First-principles data

With SevenNet-0 (machine-learned potential), we obtain for Sc2InN3 (space group I4/mmm, No. 139) a cell volume per atom of 12 Å3/atom.
Calculations on PbCaTi2O6 (space group I-42m, No. 121) with MACE-MPA-0 (machine-learned potential) yield a cell volume per atom of 12 Å3/atom.
With PBE, we obtain for BiAlO3 (space group I4/mcm, No. 140) a cell volume per atom of 11 Å3/atom.
With SevenNet-0 (machine-learned potential), we obtain for K2ReI4Cl2 (space group I4/mmm, No. 139) a cell volume per atom of 38 Å3/atom.
Calculations on rutile GeO2 (space group P4_2/mnm, No. 136) with PBEsol yield a cell volume per atom of 9 Å3/atom. Experimentally, it has a volume of 9.26 Å³/atom (diffraction).
Calculations on pyrochlore Bi2Sn2O7 (space group Fd-3m) with SevenNet-0 (machine-learned potential) yield a cell volume per atom of 14 Å3/atom.
With PET-MAD-S 1.6 (machine-learned potential), we obtain for Al2InGa3AsN5 (space group P3, No. 143) a cell volume per atom of 13 Å3/atom.
Calculations on TiVS4 (space group P2/m, No. 10) with PBE+D3(BJ) yield a cell volume per atom of 17 Å3/atom.
With PBE, we obtain for Li2O (space group Fm-3m) a cell volume per atom of 8 Å3/atom. In the lab, it shows a volume of 8.19 Å³/atom (diffraction).
With PBEsol, we obtain for TiHf2NbC4 (space group C2/m, No. 12) a cell volume per atom of 11 Å3/atom.
Calculations on W (space group Im-3m) with EAM (force field) yield a cell volume per atom of 16 Å3/atom. Experimentally, it has a volume of 15.85 Å³/atom (298 K, diffraction).
With PBE, we obtain for Ca2SrPBi (space group P4/mmm, No. 123) a cell volume per atom of 33 Å3/atom.
Calculations on SnGeSb2 (space group I-42d) with LDA yield a cell volume per atom of 26 Å3/atom.
Calculations on h-BN-type MgO with rigid-ion Morse (force field) yield a cell volume per atom of 11 Å3/atom. In the lab, MgO (Fm-3m) shows a volume of 9.35 Å³/atom (300 K, diffraction).
Calculations on RhCoAl2 (space group P4/mmm, No. 123) with MACE-MPA-0 (machine-learned potential) yield a cell volume per atom of 13 Å3/atom.
Calculations on In3Ga3AlBN8 (space group Cm, No. 8) with PET-MAD-S 1.6 (machine-learned potential) yield a cell volume per atom of 12 Å3/atom.
Calculations on NiAl (space group P2_13, No. 198) with MACE-MPA-0 (machine-learned potential) yield a cell volume per atom of 12 Å3/atom. Experimentally, NiAl (Pm-3m) has a volume of 11.96 Å³/atom (diffraction).
Calculations on TiTaSi4 (space group Amm2) with PET-OMAD-S (machine-learned potential) yield a cell volume per atom of 14 Å3/atom.
Calculations on Si2C (space group Pm) with GFN1-xTB (tight binding) yield a cell volume per atom of 14 Å3/atom.
With MACE-MPA-0 (machine-learned potential), we obtain for MoFeGa2Ge2 (space group P-4m2) a cell volume per atom of 16 Å3/atom.
With r2SCAN, we obtain for Nb2O5 (space group Pmmn, No. 59) a cell volume per atom of 14 Å3/atom. Experimentally, Nb2O5 (C2/c) has a volume of 11.91 Å³/atom (diffraction).
Calculations on TiIrO4 (space group I-4m2, No. 119) with PBE yield a cell volume per atom of 12 Å3/atom.
Calculations on WHfMo2Se8 (space group Pmm2) with rev-vdW-DF2 yield a cell volume per atom of 22 Å3/atom.
Calculations on CdO (space group F-43m) with MACE-MPA-0+D3(BJ) (machine-learned potential) yield a cell volume per atom of 17 Å3/atom. Experimentally, CdO (Fm-3m) has a volume of 12.94 Å³/atom (diffraction).